DFT results

- Sr4SbNbS8 [#12]: vdW-DF-C09 (remark: doubtful: it includes the strain energy of another functional's geometry) ΔH_f -1.7 eV per atom
- RuNiBi2 [#164]: MACE-MPA-0 (machine-learned potential) isotropic shear modulus μ (Hill approximation) 36.14 GPa, Hill Young's modulus E_H 96.41 GPa, c11 133.5 GPa, c12 81.15 GPa, c13 77.51 GPa, c33 131.3 GPa
- ordered Sn0.1Si0.9 [#119]: GGA-PBEsol ΔH_f 0.1 eV per atom
- RbLiTa2O6 [P4/mmm]: SevenNet-l3i5 (machine-learned potential) lowest zone-center optical phonon frequency (negative if imaginary) -202.5 1/cm
- TlSe-type TlInS2 [#140], shear strain of +1.5% between the [001] and [100] directions: PET-OMAD-S (machine-learned potential) (remark: without LO-TO splitting) ω_max(Γ) 329 1/cm
- MgZnTi2O6 [#146], +1% (0001) biaxial strain, out-of-plane dimension fixed: PET-MAD-S 1.6 (machine-learned potential) strain energy per atom 2.889 meV per atom, mean in-plane stress σ_∥ (positive = tensile) 4.424 GPa
- In3GaAs2Sb2 [P-4m2], -0.75% biaxial strain in the (001) plane: GGA-PBE strain along the (001) plane normal 0.745 %
- SiC [I-4m2]: GGA-PBEsol lattice parameter a 2.959 Å, lattice constant c 24.11 Å, crystal density 3.153 g/cm³, average nearest-neighbor distance 1.813 Å, smallest first-neighbour distance of carbon 1.713 Å, distance from C to its farthest first-shell neighbor 1.872 Å; vs experiment: SiC (mixed 4H and 6H, P63mc): density = 3.21 g/cm³ (ceramic, sintered with 1.5 wt% C added, about 0.6 wt% O in powder)
- In4TeSeS2 [P3m1]: SevenNet-l3i5+D3(BJ) (machine-learned potential) ΔH_f -0.5 eV per atom
- CrVO3 [#161]: PBE+U net magnetization 0.2 μ_B/atom
- ordered CdS0.5Se0.5 [#8], (100) in-plane biaxial strain of -1%: PBE0 calculated lowest direct bandgap 2.360 eV
- LaTiBiO6 [#149]: GW (G₀W₀@PBE) calculated energy gap 2.8 eV
- ordered MoS1.5Se0.5 [#156], (0001) in-plane biaxial strain of -3%: LDA hole effective mass (harmonic mean over directions) 0.998 mₑ
- CaPbNb2O6 [#99]: GGA-PBEsol mean density of states in a window of roughly ±0.2 eV centred on E_F 0.313 states/eV per atom
- Hf3NbC4 [Pm-3m]: r²SCAN N(E_F) 0.189 states/eV per atom, isotropic shear modulus μ (Hill approximation) 207.1 GPa, Hill Young's modulus E_H 492.1 GPa, c11 558.9 GPa, c12 114.9 GPa, c44 197.7 GPa
- Sb4Se3Te3, sheet: HSE06@PBE calculated energy gap 0.9 eV
- MnAuZn2 [#123]: GGA-PBEsol mean density of states in a window of roughly ±0.2 eV centred on E_F 0.452 states/eV per atom, average electron speed at the Fermi level 5.432 10⁵ m/s, DOS spin polarization near E_F -36.95 %, max. atomic spin moment m_s 2.723 μ_B
- CsCl-type CsI [#221]: GW (G₀W₀@PBE) calculated energy gap 5.5 eV; vs experiment: band gap = 6.2 eV
- CaZnO2 [#115]: GGA-PBE average electron effective mass 0.32 mₑ
- HfO2 [Pnma]: GGA-PBE crystal density 5.587 g/cm³, average nearest-neighbor distance 1.988 Å, lattice parameter a 6.457 Å, cell parameter along the b axis 4.003 Å, lattice constant c 9.682 Å, ⟨d_NN⟩ (Hf site, 5-fold coordination) 2.033 Å; vs experiment: HfO2 (phase not stated): density = 10.01 g/cm³
- VO2 [#26], +4.5% (001) biaxial strain, out-of-plane dimension fixed: revTPSS (remark: not the ground state) max. atomic spin moment m_s 0.954 μ_B, strain energy per atom 52.47 meV per atom, mean in-plane stress σ_∥ (positive = tensile) 17.83 GPa
- ordered W0.5Mo0.5O2 [#8], 4 GPa: PBE+D3(BJ) hole effective mass (harmonic mean over directions) 0.417 mₑ
- Lu4Sb2O [#139]: GGA-PBE lattice parameter a 4.364 Å, lattice constant c 16.88 Å, crystal density 9.908 g/cm³, average nearest-neighbor distance 2.678 Å
- Ta2W2Se7Te [P1], +1.6% uniaxial strain along [001]: r2SCAN+D3(BJ) lattice parameter a 3.395 Å, cell parameter along the b axis 5.974 Å, lattice constant c 13.53 Å, crystal density 8.823 g/cm³, average nearest-neighbor distance 2.572 Å, smallest first-neighbour distance of selenium 2.546 Å
- Ti2Sn3S10 [#12], +1.5% uniaxial deformation along [010]: PBE+D3(BJ) calculated lowest direct bandgap 0.708 eV
- HfTaAlC [#164], in the TiTaAlC lattice: GGA-PBEsol average nearest-neighbor distance 2.313 Å, ⟨d_NN⟩ (Hf site, 3-fold coordination) 2.175 Å
- ordered In0.75Ga0.25P [#215], (001) in-plane biaxial strain of -3%: HSE06@PBE calculated lowest direct bandgap 1.617 eV; vs experiment: In0.75Ga0.25P (P63mc): band gap = 1.6 eV (nanostructure, 10 K, photoluminescence assigned to band-to-band emission)
- CaPb2TeO6 [#225]: r²SCAN calculated lowest direct bandgap 3.058 eV
- GePN3 [#38]: GGA-PBE (remark: doubtful: it includes the strain energy of another functional's geometry) ΔH_f -0.1 eV per atom
- WSbO4 [#88]: GGA-PBEsol ΔH_f -1.6 eV per atom
- Ta2TiC3 [#164], uniaxial [0001] strain of +3%, laterally clamped: GGA-PBEsol average nearest-neighbor distance 2.216 Å, smallest first-neighbour distance of carbon 2.207 Å, distance from C to its farthest first-shell neighbor 2.239 Å
- SbVSe4, two-dimensional crystal, in-plane uniaxial ε = +1.6%, ⊥ shortest lattice translation: GGA-PBE net magnetization 0.1 μ_B/atom